Calculated properties

We ran DFT (PBE) on CsLiPtSe3 in C2/m and found that its magnetic moment per atom is 0.00 Bohr magnetons per atom.
We ran r2SCAN+rVV10 on Li$_{7}$Ag$_{5}$S$_{6}$ in C2, #5 and found that its magnetic moment per atom is 0.00 Bohr magnetons per atom.
When K$_{3}$AgO in Pm-3m, #221 is calculated with r2SCAN+rVV10, the atomic volume is 28.9 Å³/atom.
When KRh$_{3}$Bi$_{2}$ in P6/mmm, #191 is calculated with DFT (r2SCAN), the magnetic moment per atom is 0.00 Bohr magnetons per atom.
When Cs$_{2}$Zn$_{3}$N$_{2}$S in C2, #5 is calculated with DFT (r2SCAN), the atomic volume is 23.3 Å³/atom.
When Ba$_{2}$NbTe$_{4}$ in P2$_{1}$/m, #11 is calculated with r2SCAN+rVV10, the site magnetic moment (max.) is 0.65 Bohr magnetons, the magnetic polarization J is 0.04 T, the absolute spin polarisation at the Fermi level is 100 % and the energy of the lowest non-ferromagnetic order relative to the ferromagnetic state is 5 meV per magnetic atom.
When TlFeMo$_{2}$O$_{8}$ in P-3m1, #164 is calculated with r2SCAN+U, the atomic volume is 17.3 Å³/atom.
We ran DFT (PBE) on LaRu$_{4}$B$_{4}$ in P4$_{2}$/n, #86 and found that its magnetic moment per atom is 0.00 Bohr magnetons per atom.
We ran DFT (r2SCAN) on Hf$_{4}$Re$_{5}$Be$_{3}$ in P6$_{3}$/mmc, #194 and found that its ΔH$_{f}$ is -0.33 eV atom⁻¹.
When Rb$_{2}$S$_{2}$ in P-62m, #189 is calculated with hybrid DFT (HSE06), the calculated smallest direct band-gap energy E$_{g}$,dir is 2.82 eV.
When VNi$_{6}$Al in P4/mmm, #123 is calculated with DFT (r2SCAN), the atomic volume is 10.9 Å³/atom.
When SrBiF$_{5}$ in P6$_{3}$/mmc, #194 is calculated with DFT (PBE), the atomic volume is 14.9 Å³/atom.
We ran DFT (r2SCAN) on Li$_{5}$TiP$_{3}$ in Imm2, #44 and found that its ΔH$_{f}$ is -0.90 eV atom⁻¹.
We ran DFT (r2SCAN) on Mn$_{3}$O$_{4}$ in Pbam, #55 and found that its ΔH$_{f}$ is -2.00 eV atom⁻¹. As measured, Mn3O4 (spinel) has a formation enthalpy of -1388 kJ/mol.
We ran DFT (PBE) on ZrGa$_{4}$ in P4/mmm, #123 (no spin) and found that its density ρ is 6.77 g/cm³, its cohesive energy E$_{c}$ is 3.70 eV atom⁻¹ and its total DOS at the Fermi energy is 0.39 per eV per atom.
When Ba$_{2}$LuUO$_{6}$ in Fm-3m, #225 is calculated with DFT (r2SCAN), the site magnetic moment (max.) is 0.88 Bohr magnetons, the magnetic polarization J is 0.00 T and the energy of the lowest non-ferromagnetic order relative to the ferromagnetic state is -1 meV per magnetic atom.
When LiFeTiO$_{4}$ in Imma, #74 is calculated with r2SCAN+rVV10, the ΔH$_{f}$ is -2.53 eV atom⁻¹.
We ran DFT (PBE) on La$_{2}$PtAuZn$_{2}$ in Pmc2$_{1}$, #26 and found that its ΔH$_{f}$ is -0.79 eV atom⁻¹.
When EuBeF$_{4}$ in I4$_{1}$/amd, #141 is calculated with DFT (r2SCAN), the ΔH$_{f}$ is -3.82 eV atom⁻¹.
We ran DFT (r2SCAN) on GdAuSb in P63/mmc and found that its magnetic moment per atom is 0.00 Bohr magnetons per atom.
When SrCaPb in Pnma, #62 is calculated with DFT (r2SCAN), the density ρ is 5.20 g/cm³, the decomposition energy (negative if stable) is -34 meV/atom and the cohesive energy E$_{c}$ is 3.00 eV atom⁻¹.
We ran r2SCAN+rVV10 on Ag2HfCl6 in P-31c and found that its ΔH$_{f}$ is -1.51 eV atom⁻¹.
We ran r2SCAN+rVV10 on PbHgF$_{6}$ in R-3, #148 and found that its atomic volume is 15.3 Å³/atom.
When Ca4Mn3SnO12 in P21/c is calculated with r2SCAN+U (remark: the magnetic order is undecided), the site magnetic moment (max.) is 2.61 Bohr magnetons, the magnetic polarization J is 0.16 T and the energy of the lowest non-ferromagnetic order relative to the ferromagnetic state is -9 meV per magnetic atom.
When Ba$_{2}$NbMoO$_{6}$ in Fm-3m, #225 is calculated with DFT (r2SCAN), the atomic volume is 13.7 Å³/atom.
We ran r2SCAN+U+rVV10 on CuNiBr4 in Pmn21 and found that its density ρ is 5.11 g/cm³.
We ran DFT (r2SCAN) on Cu2(AsO4)Cl in P21/m and found that its atomic volume is 14.1 Å³/atom. In experiments on it, the volume is 13.96 Å³/atom (diffraction).
When YbSiH6 in C2/c is calculated with DFT (PBE), the magnetic moment per atom is 0.00 Bohr magnetons per atom.
When K$_{2}$AgF$_{6}$ in I4/mmm, #139 (kelvin: 600) is calculated with PBEsol+DMFT on the frontier bands at 600 K, paramagnetic, the band gap in the paramagnetic state (frontier-band DMFT) is 5.2 eV, the persistent local magnetic moment along one axis in the paramagnetic state (frontier-band DMFT) is 1 Bohr magnetons and the instantaneous local magnetic moment along one axis from DMFT on the frontier bands is 1 Bohr magnetons.
We ran PBEsol+DMFT at 600 K on layered LiVO$_{2}$ in R-3m, #166 (double counting: following, kelvin: 600) and found that its proportion of states on the magnetic ions at that gap's poorer edge is 87 %.
We ran r2SCAN+U+rVV10 on NaMn$_{2}$O$_{3}$(OH) in Cmc2$_{1}$, #36 and found that its calculated smallest direct band-gap energy E$_{g}$,dir is 1.12 eV.
When SrPbMnO$_{4}$ in P4/mbm, #127 is calculated with r2SCAN+rVV10, the atomic volume is 12.9 Å³/atom.